NiRh2Te4 [C2/m], j: 0.0, double counting: fixed, bands: pbesol, kelvin: 600 by PBEsol+DMFT at 600 K with J = 0 eV and a fixed double counting → magnetic ions' share of the states at the poorer edge of the gap by DMFT, taken as 0 if there is no gap or a wide band sets it 0.00 %
Sc4Ir7Si6 [Im-3m] by r²SCAN → logarithmic mean energy of the phonons that couple in r2SCAN 20.4 meV, product of λ and the phonons' mean square energy in r2SCAN 194 meV²
CaAl2Si2-type BaMg2As2 by r²SCAN → volume 27.0 Å³ per atom
La2NiGa(10-1) surface [P21/m], spin-paired calculation by r2SCAN+rVV10 → surface energy 0.94 J/m²
NaTlS3 [Cm] by HSE → calculated least direct gap 2.13 eV
La2SnSe5 [Pbam] by r2SCAN+rVV10 → shear modulus 33 GPa, Young's modulus 86 GPa
In4Bi3P [P-43m] by r2SCAN+rVV10 → density 6.75 g/cm³, energy above competing phases 52 meV/atom, cohesive energy 2.79 eV/atom, states at Fermi level 0.01 per eV per atom
LaTi2Rh2 [I4/mmm] by r²SCAN → bulk modulus 117 GPa
GdNi2 [Fd-3m] by r²SCAN → tensile strain at the peak stress 28 %, ideal tensile strength along a cube axis 14.8 GPa
Cu2MnSn [Fm-3m] by GGA-PBEsol → bulk modulus 122 GPa
NiRh5Zn6 [Immm] by r²SCAN → density 10.24 g/cm³, energy above competing phases 0 meV/atom, cohesive energy 3.80 eV/atom, states at Fermi level 0.44 per eV per atom
LaCuOS [P4/nmm] by r²SCAN → density 6.17 g/cm³, energy above competing phases -22 meV/atom, cohesive energy 5.67 eV/atom [measured: density 6.14 g/cm³ (measured density)]
Si2Se [Pmmn] by rev-vdW-DF2 → net magnetic moment 0.00 μB per atom
ZrPt2Cu [Pmmn] by r²SCAN → density 14.40 g/cm³, energy above competing phases -24 meV/atom, cohesive energy 6.13 eV/atom, states at Fermi level 0.35 per eV per atom
OsGe [P213], (201) surface by r²SCAN → surface energy 1.80 J/m²
ErPbH(110) surface [P4/nmm] by r2SCAN+rVV10 → surface energy 0.89 J/m²
crednerite (CuMnO2) by r2SCAN+U+rVV10 → density 5.46 g/cm³, energy above competing phases -27 meV/atom [measured: density 5.49 g/cm³ (crednerite, calculated from cell)]
Zr3CuO [Cmcm] by r²SCAN → shear modulus 69 GPa, Young's modulus 180 GPa
Sc2ZrWO8 [I-4] by r²SCAN → density 6.17 g/cm³, energy above competing phases 59 meV/atom, cohesive energy 6.99 eV/atom
Sr6YAl(BO3)6 [R-3] by r²SCAN → bulk modulus 93 GPa
calcite-type VBO3, start: r²SCAN by spin-polarised G₀W₀@r2SCAN → margin from the conduction edge up to the lowest empty d level by G0W0 from r2SCAN 0.00 eV
Sc5Bi3 [Pnma] by r²SCAN → density 7.16 g/cm³, energy above competing phases -3 meV/atom, cohesive energy 4.08 eV/atom, states at Fermi level 0.73 per eV per atom
LiAlSe2 [Pna21] by r2SCAN+rVV10 → net magnetic moment 0.00 μB per atom
cubic SrF2 by the relaxation of a second structure type (r2SCAN) → calculated change of the functional's gap to the rutile form -0.56 eV, change of volume to the rutile form 20.0 %
V3Se4 [C2/m], spin-paired calculation by r²SCAN → volume 17.5 Å³ per atom [measured: V3Se4 (C2/m): volume 18.24 Å³/atom (diffraction)]
ordered Ga0.5Al0.5PO4(021) surface [C2] by r²SCAN (remark: may be polar) → surface energy 1.31 J/m²
Mn4Al3 [C2/m] by r²SCAN → formation energy -0.17 eV per atom
Co21Al2B6 [Fm-3m] by r²SCAN → density 8.04 g/cm³, energy above competing phases 32 meV/atom, cohesive energy 5.11 eV/atom, states at Fermi level 0.84 per eV per atom
TbPt3Zn2(10-14) surface [P63/mmc] by r²SCAN → surface energy 1.43 J/m²
Sc4AsTe3 [I4/mmm], (100) surface by r2SCAN+rVV10 → work function 3.17 eV
Sr2TeF2 [I4/mmm] by r²SCAN → formation energy -3.35 eV per atom
ordered ZnGe0.5Si0.5P2(102) surface [I-4] by r²SCAN → surface energy 0.98 J/m²